Q: What does DFT-HSE06 give for Ga5As4P (Imm2)?
A: The computed E<sub>g</sub> is 1.54 eV.
When Ga5As4P (alloy, F-43m) is measured, the band gap is 1.62 eV (300 K).